r2SCAN+rVV10 run on Li4OI2 (I4/mmm), 2D sheet, 3 layers finished: computed Eg (direct) = 5.243 eV
GGA-PBE run on Sr2SeS (P4/mmm), (110) surface, 6.2 Å film finished: computed Eg (direct) = 2.669 eV
LDA run on NaYF4, (11-20) film, about 8 Å thick ({110} on the underlying cubic axes) finished: computed Eg (direct) = 6.112 eV
HSE06@PBE run on MgBeO2 (P3m1), (11-20) surface plane, 10.5 Å film finished: computed Eg (direct) = 5.062 eV
SCAN run on InGa2Al2P5 (Imm2) finished: computed Eg (direct) = 1.719 eV
LDA run on ordered Sc0.5Ga0.5N (R-3m), (10-10) surface plane, 4.5 Å film (remark: doubtful: the gap is so narrow that the bands may be crossed or inverted) finished: computed Eg (direct) = 0.077 eV
vdW-DF2 run on MgSnN2 (P3m1), (11-20) surface plane, 8.6 Å film finished: computed Eg (direct) = 0.243 eV [experimental value: bulk MgSnN2 (alloy, Fm-3m): band gap 2.3 eV]
HSE03 run on ordered Mg0.5Zn0.5O (R3m), (11-20) surface plane, 6.5 Å film finished: computed Eg (direct) = 3.272 eV [experimental value: Mg0.5Zn0.5O (alloy, P63mc): band gap 4.5 eV (film)]
HSEsol run on AlB2P3 (P3m1), (11-20) surface plane, 3.4 Å film finished: computed Eg (direct) = 2.307 eV
PBE0@PBE run on Ba4In2S5Te2 (P4/mbm), (100) surface, 8.5 Å film finished: computed Eg (direct) = 3.701 eV
HSE03 run on HfTiO4 (P21/m) finished: computed Eg (direct) = 5.013 eV
HSE06 run on ordered Sc0.5In0.5N (R-3m) finished: computed Eg (direct) = 3.691 eV
HSE06@PBE run on wurtzite AlN, (10-10) surface plane, 8.1 Å film finished: computed Eg (direct) = 3.849 eV [experimental value: bulk AlN (adamantine, P63mc): band gap 6.2 eV (300 K)]
LDA (VWN) run on hexagonal La2O3, (0001) surface plane, 18.1 Å film finished: computed Eg (direct) = 3.904 eV [experimental value: La2O3 (C-form, Ia-3): optical gap 5.6 eV (film, onset of strong absorption, UV absorption edge)]
LDA run on NaSbTe2 (R-3m) finished: computed Eg (direct) = 1.047 eV [experimental value: NaSbTe2 (alloy, Fm-3m): band gap 0.47 eV]
LDA run on WSSe (R3m), 2D sheet, 3 layers finished: computed Eg (direct) = 0.829 eV [experimental value: WSSe (alloy, P63/mmc): optical gap 1.77 eV (1 layer, micro-photoluminescence peak)]
PBE+D3(BJ) run on Ga3Al2P2As3 (R3m), (11-20) surface plane, 8.0 Å film finished: computed Eg (direct) = 1.545 eV
r2SCAN+D3(BJ)-ATM run on BaScO2I (Cmcm) finished: computed Eg (direct) = 3.587 eV
r²SCAN run on NaAlSi (P4/nmm), (100) surface plane, 4.1 Å film finished: computed Eg (direct) = 0.603 eV
GGA-PBEsol run on ZrO2 (P42/nmc) finished: computed Eg (direct) = 4.128 eV [experimental value: ZrO2 (tetragonal, P42/nmc): smallest direct gap 5.87 eV (film, nanostructure, 5 nm layers in Al2O3 nanolaminate, Al2O3 absorption subtracted, optical transmission and reflection)]
HSE06 run on PbSb2Te4 (R-3m), sheet, 2 layers finished: computed Eg (direct) = 0.648 eV
LDA run on GeBi2Te4 (R3m), sheet, 1 layer finished: computed Eg (direct) = 0.659 eV [experimental value: bulk GeBi2Te4 (R-3m): optical gap 0.23 eV (298 K)]
HSE06@PBE run on Cd2ZnS2Se (P3m1), (11-20) surface plane, 4.1 Å film finished: computed Eg (direct) = 3.081 eV
HSE06@PBE run on CuPt-ordered Ga0.5Al0.5As, (11-20) surface plane, 8.0 Å film finished: computed Eg (direct) = 2.131 eV
HSE06@PBE run on matlockite-type BaFI (P4/nmm), (100) surface plane, 9.2 Å film finished: computed Eg (direct) = 4.585 eV
LDA (VWN) run on ordered MoS1.5Se0.5 (C2/m), 2D sheet, 2 layers finished: computed Eg (direct) = 1.449 eV
HSE06@PBE run on Cs2SnI6 double perovskite, (111) surface plane, 20.9 Å film finished: computed Eg (direct) = 1.116 eV
HSE06+D3(BJ)-ATM run on Sn2AsPCl2 (Pm) finished: computed Eg (direct) = 2.277 eV
PBE+D3(BJ) run on SnGeS2Se2 (Pm), 2D sheet, 3 layers (remark: doubtful: the gap is so narrow that the bands may be crossed or inverted) finished: computed Eg (direct) = 0.190 eV
HSEsol run on PtS2 (P-3m1), 2D sheet, 2 layers finished: computed Eg (direct) = 1.860 eV
HSE06+D4 run on Cu2InAlO4 (P-3m1) finished: computed Eg (direct) = 3.171 eV
LDA run on orthorhombic TlF (Pbcm), 2D sheet, 3 layers finished: computed Eg (direct) = 3.000 eV